## TiVGeSi3 (C2)
LDA results
remark: doubtful: it includes the strain energy of another functional's geometry
formation enthalpy: -0.5 eV/atom

## Li2Mg2CO (R3m)
PBEsol results
remark: without LO-TO splitting
highest-frequency Γ mode without LO–TO splitting: 616 1/cm

## beta-BiI, +3% [100] uniaxial strain
HSE06@PBE results
computed direct band gap: 1.053 eV
experiment: BiI (C2/m): band gap 0.12 eV (at 316 K, by angle-resolved photoemission, on a single crystal)

## SrTi<sub>2</sub>SnO<sub>6</sub> (No. 123)
MACE-MPA-0 (machine-learned potential) results
wavenumber of the lowest-lying optical phonon at the Brillouin zone centre (negative if imaginary): -173.4 1/cm

## Ti<sub>3</sub>CN<sub>2</sub> (No. 11)
rSCAN results
density of states N(E) averaged over approximately E<sub>F</sub> ± 0.4 eV: 0.354 states/eV per atom

## PtNi<sub>3</sub>GeSi<sub>3</sub> (No. 6), under biaxial strain of +3% in the (010) plane
PBEsol results
average volume per atom: 13 Å3/atom

## HgPbTe2 (P4/mmm)
PET-MAD-S 1.6 (machine-learned potential) results
formation enthalpy: -0.3 eV/atom

## Sr<sub>2</sub>TiZrO<sub>6</sub> (No. 225)
PBEsol results
volumetric mass density: 5.275 g/cc
average nearest-neighbor distance: 2.137 Å
lattice parameter a: 8.024 Å
mean distance between the zirconium site and the 6 closest atoms: 2.065 Å

## CSi<sub>3</sub> (No. 156)
PBEsol results
incompressibility: 108 GPa

## PdAu (No. 139)
r2SCAN results
volumetric mass density: 15.51 g/cc
average nearest-neighbor distance: 2.814 Å
lattice parameter a: 4.006 Å
c-axis length: 16.20 Å

## γ-TiAl, +2% [100] uniaxial strain
PBE results
wavenumber of the lowest-lying optical phonon at the Brillouin zone centre (negative if imaginary): 262.0 1/cm

## wurtzite-derived ZnSiN<sub>2</sub>, +1.5% [010] uniaxial strain
PBE+D3(BJ) results
average volume per atom: 10 Å3/atom

## GeSi<sub>5</sub> (No. 44), +3.6% [100]/[001] shear strain
PBEsol results
ΔE vs. the undeformed cell: 5.934 meV atom⁻¹
τ: 2.571 GPa

## SnFe<sub>3</sub>Ge<sub>2</sub> (No. 187), opposite spins on successive (0001) layers
LDA results
net spin moment: 0.0 μB per atom

## ThCrSe<sub>3</sub> (No. 63)
PBEsol results
net spin moment: 0.7 μB per atom

## GeSi<sub>2</sub> (No. 8), under an applied pressure of 4 GPa
PBE results
maximum first-shell Si–neighbour separation r<sub>max</sub>: 2.401 Å
volume change: -4.441 %